Calculated properties

monoclinic Lu₃O₁₄Ta₂Y₃ (#5) was studied in HSE06@PBE, where its calculated bandgap energy equals 5.54 eV.

Within MGGAC, tetragonal AtBi₃O₄ (#123) is found to have a calculated bandgap energy of 1.31 eV.

trigonal SeTe₂ (#164) was studied in r2SCAN+D3(BJ), where its calculated bandgap energy equals 0.00 eV.

Within r2SCAN+D3(BJ), rhombohedral SnSe₂ (tin diselenide) (#166) (remark: doubtful: two programs disagree under rev-vdW-DF2) is found to have a calculated bandgap energy of 0.57 eV. Experimentally, SnSe2 (CdI2 type (C6), P-3m1) has a band gap of 1.0 eV (indirect).

cubic SnTi₃ (#221) (ε_biax = +1.2% in the (110) plane) was studied in r2SCAN+SOC, where its calculated bandgap energy equals 0.00 eV.

Within vdW-DF3-opt2, monoclinic C₁₀Cl₈ (octachloronaphthalene) (#14) is found to have a calculated bandgap energy of 2.07 eV.

cubic Ca₂O₆TaZr (#225) was studied in HSE06, where its calculated bandgap energy equals 0.00 eV.

TlLi2BiCl6 (R-3) (at 2 GPa) was studied in HSE06, where its calculated bandgap energy equals 4.02 eV.

Within MS2, LiAlSe2 (I-42d) is found to have a calculated bandgap energy of 3.51 eV. Experiment gives LiAlSe2 (Pna21) a band gap of 3.6 eV (powder, optical band gap).

hexagonal Ir₂Si (#189) was studied in HSE06, where its calculated bandgap energy equals 0.00 eV.

Within optPBE-vdW, rhombohedral Cr₃FeMo₂ (#166) (fixed Nb₂Cr₃Fe cell) is found to have a calculated bandgap energy of 0.00 eV.

orthorhombic BiO₇Sc₃ (#63) was studied in mBEEF, where its calculated bandgap energy equals 1.95 eV.

Within LDA, orthorhombic NbO₈TaV₂ (#30) (P = 12 GPa) is found to have a calculated bandgap energy of 0.00 eV.

Within PBEsol+DMFT, tetragonal Mn₂Zn₃Zr (#123) ((001) in-plane biaxial strain of -3%, no out-of-plane cell relaxation) is found to have a calculated bandgap energy of 0.00 eV.

Within LDA, monoclinic Cl₉Cs₄I₃Pb₄ (#6) (ε_biax = +1% in the (100) plane) is found to have a calculated bandgap energy of 2.44 eV.

triclinic C₈H₆BrN₃O₂ (#2) ((001) in-plane biaxial strain of +2.4%, no out-of-plane cell relaxation) was studied in HSE06+D3(BJ), where its calculated bandgap energy equals 3.91 eV.